PBEsol run on ordered HfGe0.5Si1.5N4 in Pm finished: volume = 12.6 Å³ per atom
SevenNet-0 (machine-learned potential) run on YInO3 in R3c finished: volume = 14.1 Å³ per atom; vs measured: YInO3 (P63cm): volume = 13.86 Å³/atom (diffraction)
Tersoff (force field) run on Si-I finished: volume = 20.0 Å³ per atom; vs measured: volume = 20.02 Å³/atom (diffraction)
PBEsol run on Ge2Sb2Te5 in Cm finished: volume = 29.8 Å³ per atom
PET-OMat-S (machine-learned potential) run on CoNi2Al3 in P-3m1 finished: volume = 11.9 Å³ per atom
PBE run on rock salt ZrN in Fm-3m finished: volume = 12.1 Å³ per atom; vs measured: volume = 11.99 Å³/atom (diffraction)
r2SCAN run on LiLaIn6 in P4/mmm finished: volume = 25.0 Å³ per atom
PBEsol run on Li3AgCl4 in Pm-3m finished: volume = 18.0 Å³ per atom
PBE run on Al3B2P5 in Imm2 finished: volume = 16.9 Å³ per atom
PET-OMat-S (machine-learned potential) run on NiB in Pnma finished: volume = 8.0 Å³ per atom; vs measured: NiB (Cmcm): volume = 8.02 Å³/atom (diffraction)
r2SCAN run on BaSrBiCl in P4/mmm finished: volume = 38.4 Å³ per atom
PBEsol run on coloradoite (HgTe) finished: volume = 34.5 Å³ per atom; vs measured: volume = 33.50 Å³/atom (diffraction)
PBEsol run on In3Al2P3As2 in Cm finished: volume = 24.2 Å³ per atom
PET-OMat-S (machine-learned potential) run on Ta3Mn3Sn2 in P-6m2 finished: volume = 17.4 Å³ per atom
MACE-MPA-0 (machine-learned potential) run on NbAsBr in Cm (remark: doubtful: it relaxed to a cell whose proportions differ from the given one's by over 8%) finished: volume = 23.8 Å³ per atom
PBE run on rock salt NaBr finished: volume = 27.5 Å³ per atom; vs measured: volume = 26.65 Å³/atom (305 K, diffraction)